DFT results

KNiF3 in P4/mmm, No. 123, at 1.5 GPa
functional: HSE06
theoretical band-gap energy: 5.18 eV
experiment: KNiF3 (cubic perovskite, Pm-3m) at ambient pressure: band gap 6.2 eV (approximate value)

Na2TaNbO6 in P4/mmm, No. 123
functional: MACE-MPA-0 (machine-learned potential)
bulk modulus B: 183 GPa

NbSiC2 in P3m1
functional: MACE-MPA-0 (machine-learned potential)
lowest zone-centre optic mode frequency (negative when imaginary): -34.86 cm⁻¹

2H-SiC in P63mc, No. 186, -0.5% uniaxial strain along [0001]
functional: PET-OMAD-S (machine-learned potential)
E(ε) − E(0): 0.442 meV atom⁻¹
applied uniaxial stress (σ > 0 for tension): -2.759 GPa

rock salt CaTe
functional: revPBE
hole effective mass mh* harmonically averaged over directions: 0.346 m0

Al3Sb in I4/mmm, No. 139
functional: PBEsol
volume per atom: 19.3 Å^3/atom

ordered Sc0.6In0.4N in R-3m, No. 166
functional: WC
theoretical band-gap energy: 1.15 eV

BaTi2O5 in C2, No. 5, -2.4% biaxial strain in the (100) plane
functional: r2SCAN
hole effective mass mh* harmonically averaged over directions: 2.335 m0

SnMoSe4 in P-6m2
functional: LDA
volume per atom: 21.7 Å^3/atom

hexagonal CdTe, -1.5% uniaxial strain along [0001]
functional: MACE-MPA-0+D3(BJ) (machine-learned potential)
volume per atom: 34.9 Å^3/atom
experiment: unstrained CdTe (F-43m): volume 34.01 Å³/atom (diffraction)

TiSiC2 in P3m1, No. 156, -1% uniaxial strain along [0001]
functional: HSE06
theoretical band-gap energy: 1.68 eV

BeAl in R-3m
functional: LDA
crystal density: 2.396 g/cm3
mean nearest-neighbour distance: 2.481 angstrom
a: 2.747 angstrom
c-axis length: 11.45 angstrom
minimum pair distance r_min around Al sites: 2.481 angstrom

ordered GeTe0.5Se0.5 in Pmc21, No. 26
functional: rev-vdW-DF2
me*: 0.24 m0

NiFe in P4mm, No. 99, started as Cmm2
functional: EAM (force field)
structural energy difference relative to the P4mm form: 0.00 meV atom⁻¹

MoSSe in P-6m2, No. 187, +1% uniaxial strain along [0001]
functional: SevenNet-l3i5+D3(BJ) (machine-learned potential)
volume per atom: 18.7 Å^3/atom

NaHZr2O5 in Cm, No. 8
functional: PBEsol
hole effective mass mh* harmonically averaged over directions: 1.648 m0

Ta2Nb2MoC5 in R-3m
functional: PET-MAD-S 1.6 (machine-learned potential)
lowest zone-centre optic mode frequency (negative when imaginary): 74.52 cm⁻¹

BaAu2 in P6/mmm, No. 191
functional: PBE+D3
formation energy from the elements: -0.64 eV atom⁻¹

MnCoPdNi in Pmmm, No. 47, +0.5% biaxial strain in the (001) plane
functional: MACE-MPA-0 (machine-learned potential)
volume per atom: 12.9 Å^3/atom

rhombohedral In2O3, +2% biaxial strain in the (11-20) plane, other dimensions held
functional: HSE06@PBE
theoretical direct gap Eg,dir: 2.365 eV
experiment: In2O3 (Ia-3): optical gap 3.75 eV (undoped)

BaSrHf2O6 in P4/mmm
functional: r2SCAN
bulk modulus B: 178 GPa

Sc4InGaN6 in Cm, No. 8
functional: TPSS
theoretical direct gap Eg,dir: 1.423 eV

Sc2GaN3 in P-3m1, No. 164, on the lattice of Sc2AlN3
functional: PBEsol
theoretical band-gap energy: 0.56 eV

GaCrP in P-62m, No. 189, +0.8% uniaxial strain along [1-100]
functional: MACE-MPA-0 (machine-learned potential)
E(ε) − E(0): 0.119 meV atom⁻¹
applied uniaxial stress (σ > 0 for tension): 0.341 GPa

GeSiN2O in Cm, No. 8, -1.5% biaxial strain in the (100) plane
functional: LDA
me*: 0.42 m0

ZrTaIrZn in P4mm, No. 99
functional: rSCAN
DOS near EF (about ±0.2 eV): 0.762 states/eV per atom
Fermi velocity averaged over the Fermi surface: 3.706 10⁵ m/s

rutile SnO2, +0.8% uniaxial strain along [001]
functional: optB88-vdW
remark: without LO-TO splitting
ω_max(Γ): 701 cm⁻¹
experiment: unstrained SnO2 (rutile, P42/mnm): highest zone-centre phonon 779.2 cm⁻¹ (powder, Raman)

WNbS3Te in P-6m2
functional: RPBE
remark: doubtful
DOS near EF (about ±0.4 eV): 0.394 states/eV per atom

Ta4CBr in P4mm
functional: MACE-MPA-0 (machine-learned potential)
bulk modulus B: 117 GPa

La2MnFeO6 in P4/mmm, No. 123
functional: PBEsol
DOS near EF (about ±0.2 eV): 0.311 states/eV per atom
spin polarisation of the electronic states near the Fermi level: -40.93 %
highest spin magnetic moment among all atomic sites: 3.196 μB

HfZrO4 in P-4m2, +0.8% biaxial strain in the (001) plane
functional: LDA
E(ε) − E(0): 2.613 meV atom⁻¹
average in-plane stress (tensile positive): 4.816 GPa

Mn2Co3NiO6 in C2/m
functional: PBE+U
magnetization M: 0.25 μ_B/atom